Simulation summary

## LuSc3O6 (R3)
GGA-PBEsol results
remark: without LO-TO splitting
highest phonon wavenumber at q = 0 (without LO–TO splitting): 633 cm⁻¹

## stannite ZnCu₂SiTe₄ (I4̄2m), +1.5% axial strain in the [110] direction
PET-OMAD-S (machine-learned potential) results
remark: without LO-TO splitting
highest phonon wavenumber at q = 0 (without LO–TO splitting): 339 cm⁻¹

## LiPd₅ (Cmmm)
r²SCAN results
remark: without LO-TO splitting
highest phonon wavenumber at q = 0 (without LO–TO splitting): 354 cm⁻¹

## Zr4TiIn (P4/mmm)
LDA results
remark: without LO-TO splitting
highest phonon wavenumber at q = 0 (without LO–TO splitting): 230 cm⁻¹

## indium monosulfide (R3̄m)
r2SCAN+D3(BJ) results
remark: without LO-TO splitting
highest phonon wavenumber at q = 0 (without LO–TO splitting): 298 cm⁻¹
observed: InS (Pnnm): highest zone-centre phonon = 317.6 cm⁻¹ (single crystal, 300 K, Raman scattering)

## BeNaSb (P4/nmm)
PET-OMat-S+D3(BJ) (machine-learned potential) results
remark: without LO-TO splitting
highest phonon wavenumber at q = 0 (without LO–TO splitting): 472 cm⁻¹

## AgPd₂W (P4/mmm)
GGA-PBEsol results
remark: without LO-TO splitting
highest phonon wavenumber at q = 0 (without LO–TO splitting): 215 cm⁻¹

## Hg5S4Te (I-4m2)
PET-OMAD-S (machine-learned potential) results
remark: without LO-TO splitting
highest phonon wavenumber at q = 0 (without LO–TO splitting): 256 cm⁻¹

## TiRb₂Cl₄Br₂ (I4/mmm), under biaxial strain of +0.8% in the (001) plane
GGA-PBEsol results
remark: without LO-TO splitting
highest phonon wavenumber at q = 0 (without LO–TO splitting): 330 cm⁻¹

## pyrite-type cadmium peroxide
r²SCAN results
remark: without LO-TO splitting
highest phonon wavenumber at q = 0 (without LO–TO splitting): 873 cm⁻¹

## GaAl2As3 (I-4m2), -1.2% biaxial strain in the (110) plane
GGA-PBEsol results
remark: without LO-TO splitting
highest phonon wavenumber at q = 0 (without LO–TO splitting): 386 cm⁻¹

## Ba4MgS5 (R-3m)
HSE results
remark: without LO-TO splitting
highest phonon wavenumber at q = 0 (without LO–TO splitting): 292 cm⁻¹

## PdBaH₆ (R3̄m), at the lattice parameters of SrPdH₆
GGA-PBEsol results
remark: without LO-TO splitting
highest phonon wavenumber at q = 0 (without LO–TO splitting): 1977 cm⁻¹

## AlMn₃Cr₂ (P4/mmm), under biaxial strain of +1.5% in the (001) plane
MACE-MPA-0 (machine-learned potential) results
remark: without LO-TO splitting
highest phonon wavenumber at q = 0 (without LO–TO splitting): 266 cm⁻¹

## LuAP (Imma)
HSE results
remark: without LO-TO splitting
highest phonon wavenumber at q = 0 (without LO–TO splitting): 777 cm⁻¹

## In₃V₄ (P6/mmm)
r²SCAN results
remark: not the ground state; doubtful; without LO-TO splitting
highest phonon wavenumber at q = 0 (without LO–TO splitting): 397 cm⁻¹

## GaInS₂ (I4/mcm)
PET-OMAD-S (machine-learned potential) results
remark: without LO-TO splitting
highest phonon wavenumber at q = 0 (without LO–TO splitting): 370 cm⁻¹

## zirconium monoxide (P4/nmm)
HSE results
remark: without LO-TO splitting
highest phonon wavenumber at q = 0 (without LO–TO splitting): 498 cm⁻¹

## ZrHf₂S₃Se₃ (P3m1)
HSE06+D3 results
remark: without LO-TO splitting
highest phonon wavenumber at q = 0 (without LO–TO splitting): 337 cm⁻¹

## Ag₅Cu₂ (C2/m)
GGA-PBEsol results
remark: without LO-TO splitting
highest phonon wavenumber at q = 0 (without LO–TO splitting): 188 cm⁻¹

## Ni3PtAl4 (Pmmm)
GGA-PBEsol results
remark: without LO-TO splitting
highest phonon wavenumber at q = 0 (without LO–TO splitting): 360 cm⁻¹

## GaRhBa (P4/nmm), at the lattice parameters of SrRhGa
HSE results
remark: without LO-TO splitting
highest phonon wavenumber at q = 0 (without LO–TO splitting): 236 cm⁻¹

## LaPdSi (P-6m2), -1.2% uniaxial strain along [1-100]
PET-MAD-S 1.6 (machine-learned potential) results
remark: without LO-TO splitting
highest phonon wavenumber at q = 0 (without LO–TO splitting): 279 cm⁻¹

## indium vanadate (F4̄3m)
GGA-PBEsol results
remark: without LO-TO splitting
highest phonon wavenumber at q = 0 (without LO–TO splitting): 984 cm⁻¹
observed: InVO4 (Cmcm): highest zone-centre phonon = 918 cm⁻¹ (Raman)

## A15 V3Ir (Pm-3n), +2.25% shear strain between [001] and [110]
PET-OMat-S (machine-learned potential) results
remark: doubtful: the differences between the cells may be largely numerical noise or rounding; without LO-TO splitting
highest phonon wavenumber at q = 0 (without LO–TO splitting): 332 cm⁻¹

## AgBrCl (P21/m), +2% uniaxial strain along [010]
r2SCAN+D3(BJ) results
remark: without LO-TO splitting
highest phonon wavenumber at q = 0 (without LO–TO splitting): 236 cm⁻¹

## AlGa₄InAs₆ (P3m1)
GFN1-xTB (tight binding) results
remark: without LO-TO splitting
highest phonon wavenumber at q = 0 (without LO–TO splitting): 338 cm⁻¹

## Al₄AsSb₃ (P3m1)
PET-OMat-S (machine-learned potential) results
remark: without LO-TO splitting
highest phonon wavenumber at q = 0 (without LO–TO splitting): 345 cm⁻¹

## InCu₂Rh (P4/mmm), +1.2% axial strain in the [001] direction
GGA-PBEsol results
remark: without LO-TO splitting
highest phonon wavenumber at q = 0 (without LO–TO splitting): 231 cm⁻¹

## Sc₂Hg₂Ag₂TeS₅ (P1)
PET-OMAD-S (machine-learned potential) results
remark: without LO-TO splitting
highest phonon wavenumber at q = 0 (without LO–TO splitting): 357 cm⁻¹

## Ru2C (Pnnm), on the lattice of Co2C
r²SCAN results
remark: without LO-TO splitting
highest phonon wavenumber at q = 0 (without LO–TO splitting): 958 cm⁻¹

## Ni3AgAu2In6 (R-3), +4.5% biaxial strain in the (0001) plane
GGA-PBEsol results
remark: without LO-TO splitting
highest phonon wavenumber at q = 0 (without LO–TO splitting): 250 cm⁻¹